Computed values

When Na5LiO6 in Cm is calculated with MACE-MPA-0 (machine-learned potential), the ω_max(Γ) of the simulation cell is 851.3 cm-1.
We ran r2SCAN on AgNi3N in Pm-3m (+3% biaxial strain parallel to (001)) (remark: without LO-TO splitting) and found that its ω_max(Γ) is 643 cm-1.
We ran PBEsol+D3(BJ) on Al2AsP in P-4m2 and found that its cell volume per atom is 21.2 Å^3/atom.
When AlRh2Ta in P4/mmm is calculated with PBEsol, the lowest optical phonon frequency at Γ (imaginary shown as negative) is 133.7 cm-1.
We ran rev-vdW-DF2 on Ag3K2RbSb2 in R-3m and found that its cell volume per atom is 31.7 Å^3/atom.
We ran HSE06 on Sn2Ca4SeS7 in Pm and found that its ω_max(Γ) of the simulation cell is 336.6 cm-1 and its enthalpy of mixing ΔH_mix from the Pbam end members Ca2SnS4 and Ca2SnSe4 is -4.197 meV per atom.
We ran optB88-vdW on Co3Ta in Fmmm and found that its DOS near EF (about ±0.4 eV) is 1.255 states/eV per atom, its spin polarization around the Fermi energy is -30.92 % and its largest atomic spin magnetic moment is 0.877 μ_B.
We ran HSE06 on AlInZr4 in P-6m2 and found that its bulk elastic modulus is 107 GPa.
When Sc4PAs3 in Cmmm (-3% uniaxial strain along [010]) is calculated with PBEsol, the lowest optical phonon frequency at Γ (imaginary shown as negative) is 118.9 cm-1.
We ran PET-OMat-S (machine-learned potential) on Sr2BN2Cl in R-3m and found that its C44 is 10.15 GPa, its Poisson's ratio (Hill) is 0.332, its speed of sound (longitudinal, polycrystalline) is 4.554 km s⁻¹, its transverse wave speed cT in a polycrystalline solid is 2.285 km s⁻¹ and its Debye temperature derived from elastic moduli is 275.8 K.
Experiment gives GaN (P63mc) a thermal conductivity of 2 W/(cm K) (single crystal, 1e+18 carriers per cm³, in the basal plane, 298 K, n-type, laser flash) and a thermal conductivity of 2 W/(cm K) (single crystal, 1e+18 carriers per cm³, along c, 298 K, n-type, laser flash). Experiment gives unstrained GaN (P63mc) a thermal conductivity of 195 W/(m K) (300 K, handbook value). We ran PBEsol on wurtzite GaN in P63mc (+4.5% shear strain between [11-20] and [1-100]) and found that its lowest optical phonon frequency at Γ (imaginary shown as negative) is 133.8 cm-1, its orientation-averaged phonon thermal conductivity at room temperature is 210.4 W m-1 K-1, its κ_lat ⊥ c at room temperature is 214.1 W m-1 K-1, its c-axis lattice thermal conductivity at room temperature is 202.9 W m-1 K-1 and its isotropic average of the lattice thermal conductivity tensor at room temperature in the absence of isotopic disorder is 285.7 W m-1 K-1.
Experimentally, Nb3B4 (Immm) has a volume of 10.97 Å³/atom (diffraction). We ran PET-OMAD-S (machine-learned potential) on Nb3B4 in Immm and found that its cell volume per atom is 10.3 Å^3/atom.
We ran r2SCAN on Ga5P2As3 in C2 and found that its lowest optical phonon frequency at Γ (imaginary shown as negative) is 100.9 cm-1.
When CaSrBr4 in Cmmm (with the lattice vectors of SrCaCl4) is calculated with HSE06, the computed band gap is 5.74 eV.
When Al3CuCoIr in P4mm is calculated with LDA, the DOS near EF (about ±0.4 eV) is 0.319 states/eV per atom, the spin polarization around the Fermi energy is -0.73 % and the largest atomic spin magnetic moment is 0.176 μ_B.
We ran r2SCAN on SnPt2TiCa in I-4m2 and found that its formation energy from the elements is -0.87 eV atom⁻¹.
As measured, InAsO4 (phase not stated) has a formation enthalpy of -233.8 kcal/mol, or -1.69 eV/atom (298 K). When InAsO4 in Cmmm is calculated with LDA, the formation energy from the elements is -1.46 eV atom⁻¹.
We ran LDA on Sn2ZnCdSb4 in I-4 and found that its formation energy from the elements is -0.01 eV atom⁻¹.
When AlCdPS in R3m is calculated with PBEsol on HSE06 bands + SOC, the electron mobility averaged over all directions at room temperature is 586.0 cm2/V·s, the electron mobility (⊥ c, 300 K) is 516.7 cm2/V·s, the 300 K electron mobility along the crystallographic c-axis is 724.5 cm2/V·s, the directionally averaged hole mobility at room temperature is 60.76 cm2/V·s, the mobility of holes parallel to the basal plane at room temperature is 75.71 cm2/V·s and the μh (∥ c, 300 K) is 30.86 cm2/V·s.
When TlMgRhI6 in P312 is calculated with HSE06, the formation energy from the elements is -0.82 eV atom⁻¹.
When AlGaIn2Sb4 in Amm2 is calculated with PET-OMAD-S (machine-learned potential), the cell volume per atom is 31.6 Å^3/atom.
We ran r2SCAN on GaIn4P3Sb2 in R3m (2 GPa) and found that its lowest optical phonon frequency at Γ (imaginary shown as negative) is 27.76 cm-1.
When Hg3CdTe4 in R3m (1.5 GPa) is calculated with PET-MAD-S 1.6 (machine-learned potential) (remark: without LO-TO splitting), the ω_max(Γ) is 155 cm-1.
When Ga2InBAsP3 in Cm is calculated with PET-OMat-S (machine-learned potential), the formation energy from the elements is -0.12 eV atom⁻¹.
We ran LDA on RuRb4O4 in C2/m and found that its magnetization M is 0.22 μ_B/atom.
When Pd4Si3Ge in Pm is calculated with r2SCAN, the cell volume per atom is 15.1 Å^3/atom.
We ran r2SCAN on dhcp Pd and found that its lowest optical phonon frequency at Γ (imaginary shown as negative) is 48.59 cm-1.
We ran PBEsol on Mg4TeS3 in P-43m and found that its bulk elastic modulus is 51 GPa.
In experiments on SrSe (NaCl type, Fm-3m), the optical gap is 3.73 eV (300 K, absorption edge). We ran HSE06 on SrSe in P63/mmc and found that its computed band gap is 3.33 eV.
We ran HSEsol on SnFeRuZr in F-43m and found that its cell volume per atom is 15.4 Å^3/atom.
We ran r2SCAN on Cu3Cr in Fm-3m (remark: not the ground state) and found that its DOS near EF (about ±0.2 eV) is 0.387 states/eV per atom, its ⟨vF⟩ is 6.838 10⁵ m/s, its spin polarization around the Fermi energy is -10.23 % and its largest atomic spin magnetic moment is 3.467 μ_B.
When La2Rh3Ge in R-3m (-1.5% biaxial strain in the (0001) plane) is calculated with WC, the DOS near EF (about ±0.2 eV) is 0.538 states/eV per atom.